formula, space group, experiment, method, volume per atom [Å3/atom]
spinel cadmium aluminate, -, -, DFT-PBE, 10.9
W2MoReS8, Pmm2, -, rev-vdW-DF2, 17.9
GaAlSc2O6, "R3, rhombohedral", -, DFT-PBEsol, 10.2
Bi4S3Te3, Cm, -, MACE-MPA-0 (machine-learned potential), 32.2
palladium diselenide (PdSe2), "Pa-3, cubic", PdSe2 (Pbca): volume = 21.20 Å³/atom (diffraction), PET-OMat-S (machine-learned potential), 20.7
PtTiSe2Te2, "Pm, monoclinic", -, r2SCAN+D3(BJ), 24.3
NbTaC2, "P-6m2, hexagonal", -, DFT-r2SCAN, 11.6
Si5GeN8, I-4, -, PET-OMat-S+D3(BJ) (machine-learned potential), 9.9
AlGaS3, "Cm, monoclinic", -, PET-OMAD-S (machine-learned potential), 18.8
ZnMg3Ge4Te12, "Pm, monoclinic", -, DFT-PBEsol, 28.8
aluminum monoxycarbide (Al2CO), "Ima2, orthorhombic", -, DFT-PBE, 11.6
Bi3SbSe2STe3, "Cm, monoclinic", -, PET-MAD-S 1.6+D3(BJ) (machine-learned potential), 30.9
Sn6Ge8Si3C3, "Pm, monoclinic", -, DFT-PBEsol, 21.8
Cs2PbSnBr6, P4/mmm, -, DFT-PBE, 42.0
Al2In3As4Sb, "Cm, monoclinic", -, PET-OMat-S (machine-learned potential), 28.3
Sc3AlIn2N6, C2/m, -, MACE-MPA-0 (machine-learned potential), 11.5